Simulation summary

Compound  Symmetry  System  Theory  Remark  Result  measured
Zn5Se2Te3  Cm  Ga substituting for Zn (site 1 of 5), 1 in 15  PET-MAD-S 1.6 (machine-learned potential)  -  substitution energy E_sub 0.6 eV  -
(11-20) rhombohedral In5NP2As2 surface  R3m  6.2 Å film  GGA-PBE  -  surface energy γ 0.5 J/m2  -
Al2SeS  -  bismuth on the sulfur site (Bi_S) in a sheet, 1 in 8  LDA  doubtful  ionisation energy 5.6 eV  -
(1 1 0) CsCl-type ScRh surface  -  9.0 Å film  SCAN  -  vacuum work function 4.2 eV  -
gray Se  -  substitutional bismuth dopant (Bi_Se), 11.1% Bi  r2SCAN+D3(BJ)  -  a 4.247 Å; cell parameter along the c axis 5.257 Å; average distance from the impurity site to the 2 nearest atoms 2.757 Å; relative change in volume per atom 0.150 %  -
Nb2C  -  (10-10) surface slab, about 11 Å thick  GGA-PBE  -  computed energy band gap 0.0 eV  -
Hg2SeS  P-4m2  -  WC  doubtful: it includes the strain energy of another functional's geometry  mixing energy relative to HgS and HgSe in the F-43m structure 4.910 meV/atom  -
(0 1 0) orthorhombic CdHg4Se4Te surface  Imm2  6.7 Å film  GGA-PBE  -  electron affinity 4.6 eV  -
(1 0 0) tetragonal LiMnPO4 surface  I-4  12.1 Å film  LDA  doubtful: it includes the strain energy of another functional's geometry  surface energy γ 0.8 J/m2  -
(11-20) rhombohedral CsRbI2 surface  R-3m  10.8 Å film  HSE06@PBE  -  computed minimum vertical band gap 4.325 eV  -
cubic Zn3CdS4  P-43m  -  GGA-PBE  -  G_VRH 28.08 GPa; modulus of elasticity (Hill average) 73.69 GPa; mixing energy relative to ZnS and CdS in the F-43m structure 15.38 meV/atom; νH 0.312; longitudinal wave speed cL in a polycrystal 4.946 km s⁻¹; polycrystalline shear wave velocity 2.584 km s⁻¹  -
orthorhombic NbWCN  Pmm2  hafnium on the tungsten site (Hf_W), under -4.5% of biaxial strain in the (010) plane (on the ordered crystal's own axes), 1 in 8  GGA-PBEsol  doubtful  substitution energy E_sub -0.6 eV  -
infinite-layer CaCuO2  -  neutral calcium vacancy defect (Vac_Ca), 32-atom cell  GGA-PBEsol  -  density of states within about 0.4 eV of the Fermi energy 0.320 states/eV per atom  -
monoclinic SnGe2Si9  Cm  -  rev-vdW-DF2  -  effective mass of electrons 0.28 m0  -
monoclinic Hf2ZrS3Se3  Cm  2D slab, 1 layer  PBE+D3(BJ)  -  electron affinity 5.1 eV  -
monoclinic Hf2ZrS6  C2/m  2D slab, 2 layers  GGA-PBE  -  ionisation energy 6.5 eV  -
cubic Na4Ta3NbO12  Im-3m  -  GGA-PBE  -  computed energy band gap 2.2 eV  -
orthorhombic TiNb2TaSi4  Pmm2  neutral titanium on the niobium site (Ti_Nb) (next to 6 Si and 4 Ti), 32-atom cell  optB88-vdW  -  density of states within about 0.4 eV of the Fermi energy 0.537 states/eV per atom  -
CrFeB4  P-6m2  Mn substituting for Fe, 1 in 4  RPBE  doubtful: it includes the strain energy of another functional's geometry  substitution energy E_sub -0.3 eV  -
LiZrTa  P63/mmc  (10-10) surface, 4.1 Å film  GGA-PBE  -  density of states within about 0.2 eV of the Fermi energy 1.231 states/eV per atom  -
rhombohedral NaSc3HgSbAs3  R3m  -  PET-OMat-S (machine-learned potential)  -  G_VRH 11.92 GPa; modulus of elasticity (Hill average) 32.72 GPa; ω_max(Γ) of the simulation cell 286.7 cm^-1; mixing energy relative to NaSc3HgSb4 and NaSc3HgAs4 in the P-43m structure -0.861 meV/atom  -
In3NAs2  P3m1  (11-20) surface, 6.0 Å film  GGA-PBEsol  -  ⟨dNN⟩ 2.375 Å; film thickness measured between the outermost atomic centers 4.896 Å; closest atom–atom distance 2.081 Å  -
HfO2  Pca21  -  MACE-MPA-0+D3(BJ) (machine-learned potential)  -  volume per atom 11 Å³/atom  HfO2 (P21/c): volume 11.53 Å³/atom (diffraction)
rhombohedral AgAlSSe  R3m  antimony on the selenium site (Sb_Se), under +3% of biaxial strain in the (0001) plane (on the ordered crystal's own axes), 1 in 7  PET-OMat-S (machine-learned potential)  -  substitution energy E_sub 1.2 eV  -
(1 0 1) tetragonal Ta2Co surface  I4/mcm  9.5 Å film  LDA  -  density of states within about 0.2 eV of the Fermi energy 1.053 states/eV per atom  -
(0001) alpha-quartz GeO2 surface  -  7.6 Å film  r2SCAN+D3(BJ)  -  ionisation energy 8.6 eV  -
(11-20) PdCoO2 delafossite surface  -  4.2 Å film  r²SCAN  -  density of states within about 0.2 eV of the Fermi energy 0.605 states/eV per atom  -
trigonal WMoS2Te2  P3m1  chlorine on the sulfur site (Cl_S) (site 4 of 4), 25% Cl  PBE+D3(BJ)  -  a 3.314 Å; cell parameter along the c axis 26.20 Å; average distance from the impurity site to the 3 nearest atoms 2.578 Å; relative change in volume per atom 1.152 %  -
TaMo3S8  P-6m2  N substituting for S (site 1 of 4), 3.12% N  r2SCAN+D3(BJ)  -  a 3.199 Å; cell parameter along the c axis 24.62 Å; average distance from the impurity site to the 3 nearest atoms 2.003 Å; relative change in volume per atom -0.445 %  -
MgTe  Cmc21  under +1.5% of biaxial strain in the (10-10) plane  GGA-PBE  -  a 4.676 Å; cell length b 7.864 Å; cell parameter along the c axis 7.611 Å  -
trigonal Ga2SeS  P-3m1  2D slab, 2 layers  PET-OMAD-S+D3(BJ) (machine-learned potential)  -  cleavage energy 0.5 J/m2  -
Cd3SSeTe  P3m1  under -1.5% of biaxial strain in the (0001) plane (on the ordered crystal's own axes)  PBEsol+D3(BJ)  -  computed energy gap between occupied and unoccupied states 0.000 eV  -